{"formula": "RbTlTe2", "sg": "P63/mmc", "xc": "PET-OMat-S (machine-learned potential)", "volume [A^3/atom]": 39.1}
{"formula": "Ga2AlAs3", "sg": "I-4m2", "xc": "MACE-MPA-0+D3(BJ) (machine-learned potential)", "volume [A^3/atom]": 22.8}
{"formula": "delta′-NbN", "sg": "P63/mmc", "xc": "PBEsol", "volume [A^3/atom]": 10.4, "measured": "volume = 10.55 Å³/atom (diffraction)"}
{"formula": "Mg2CrMoO8", "sg": "Amm2", "case": "-1.5% uniaxial strain parallel to [100]", "xc": "LDA+U", "volume [A^3/atom]": 12.0}